## InGaSeTe, sheet
PBE+D3(BJ) results
remark: doubtful
ionization potential: 5.42 eV

## rock-salt CsBr (Fm-3m)
DFT-r2SCAN results
remark: doubtful
hole conductivity effective mass (directional harmonic mean): 1.653 m0

## rhombohedral Hg2Zn2TeSSe2 (R3m, #160), 2 + 2 superlattice
DFT-PBEsol results
formation enthalpy: -0.35 eV per atom

## monoclinic Zn4S3Se (Cm, #8)
GLLB-SC results
hole conductivity effective mass (directional harmonic mean): 0.402 m0

## cubic SrZrO3
DFT (LDA) results
remark: doubtful: it includes the strain energy of another functional's geometry
formation enthalpy: -3.64 eV per atom
observed: SrZrO3 (Pnma): formation enthalpy = -1767.3 kJ/mol (298 K)

## tetragonal NaAgSe (P4/nmm, #129), 1 + 1 superlattice
PBEsol+D3(BJ) results
formation enthalpy: -0.47 eV per atom

## monoclinic In4AlGaN6 (Pc, #7), 2 + 2 superlattice
PET-OMAD-S+D3(BJ) (machine-learned potential) results
Voigt–Reuss–Hill shear modulus: 59.47 GPa
VRH Young's modulus: 157.9 GPa

## CdI2, sheet, two layers, parallel, I over Cd
HSE06@PBE results
calculated minimum direct band gap: 3.260 eV

## tetragonal Sr2CuO2Te (P4/mmm, #123)
PBE+U results
calculated VBM–CBM gap: 0.00 eV

## tetragonal CoNiSi4 (P4/mmm, #123)
DFT-PBEsol results
density of states within about 0.4 eV of the Fermi energy: 0.188 states/eV per atom

## monoclinic Ta2PSbS2 (Cm, #8)
DFT-PBE results
lattice parameter a: 8.849 Å
b: 3.300 Å
unit-cell edge length c: 8.108 Å
crystal density: 8.190 g cm⁻³
mean nearest-neighbor separation: 2.516 Å
lattice parameter β (conventional cell): 97.56 degrees

## α-GaN
HSE06@PBE results
calculated VBM–CBM gap: 2.92 eV
observed: band gap = 3.4 eV (wurtzite, at Γ)

## Ga2SeS, sheet, two layers, parallel, S over Ga
PBE+D3(BJ) results
interlayer binding energy Eb of the two sheets: 0.293 J m⁻²

## monoclinic Ge2STe (Cm, #8)
DFT (LDA) results
remark: doubtful: it includes the strain energy of another functional's geometry
formation enthalpy: -0.28 eV per atom

## hexagonal WMoSe2S2 (P-6m2, #187), 2 + 2 superlattice
rev-vdW-DF2 results
atomic volume: 19.3 Å3/atom

## InGaAl4P2As4 (Pmm2), 1 + 1 superlattice
DFT (LDA) results
me*: 0.10 m0

## monoclinic RuPtIr2Co2 (Pm, #6), 1 + 1 superlattice
SevenNet-l3i5 (machine-learned potential) results
Voigt–Reuss–Hill shear modulus: 95.17 GPa
VRH Young's modulus: 253.0 GPa
ν_VRH: 0.329
vL (polycrystal): 4.809 km s⁻¹
transverse elastic wave velocity in the polycrystal: 2.427 km s⁻¹
Debye temperature derived from elastic moduli: 338.8 K

## VTeSe, sheet, two layers, turned 180°, Se over V
PBE+D3(BJ) results
magnetic moment per atom: 0.30 μ_B/atom

## tetragonal HfSnGeSiO8 (I-4, #82), 1 + 1 superlattice
RPBE results
remark: doubtful
hole conductivity effective mass (directional harmonic mean): 1.410 m0

## MnCoCuAl (P4mm)
DFT-r2SCAN results
remark: not the ground state; doubtful: it includes the strain energy of another functional's geometry
formation enthalpy: -0.29 eV per atom

## cubic Ag2Se (Fm-3m, #225)
DFT-r2SCAN results
atomic volume: 21.8 Å3/atom
observed: Ag2Se (P212121): volume = 19.80 Å³/atom (diffraction)

## rhombohedral CoPd (R-3m, #166), 1 + 1 superlattice
DFT-PBEsol results
atomic volume: 12.8 Å3/atom

## tetragonal CoNiSi2Ge2 (P4mm, #99), 1 + 1 superlattice
DFT-PBE results
remark: doubtful: it includes the strain energy of another functional's geometry
formation enthalpy: -0.26 eV per atom

## tetragonal MgZnCd2O4 (P-4m2, #115), 1 + 1 superlattice
WC results
bulk modulus: 117 GPa

## orthorhombic LaNiC2 (Amm2, #38)
DFT-PBE results
atomic volume: 14.0 Å3/atom

## trigonal Ni2SnBi (P-3m1, #164), 2 + 2 superlattice
DFT-r2SCAN results
formation enthalpy: -0.09 eV per atom

## GaAlAsP (P-4m2), 2 + 2 superlattice
HSE06@PBE results
calculated VBM–CBM gap: 2.08 eV

## In2AlGaSb4 (R3m), 1 + 1 superlattice
PET-OMat-S (machine-learned potential) results
bulk modulus: 41 GPa

## WTe2, sheet, two layers, turned 180°, Te over W
DFT-HSE06 results
ionization potential: 4.98 eV

## tetragonal WSiC2 (I-42d, #122)
DFT (LDA) results
density of states within about 0.4 eV of the Fermi energy: 0.574 states/eV per atom

## Hf3CN (R-3)
DFT-PBEsol results
remark: doubtful
mean nearest-neighbor separation: 2.237 Å
unit-cell edge length c: 15.59 Å

## orthorhombic Ni4SbPAs2 (Pmm2, #25), 2 + 2 superlattice
DFT-PBEsol results
crystal density: 7.855 g cm⁻³
mean nearest-neighbor separation: 2.380 Å
lattice parameter a: 3.612 Å
b: 4.982 Å
unit-cell edge length c: 12.63 Å
average nearest-neighbor distance around P (CN = 6): 2.348 Å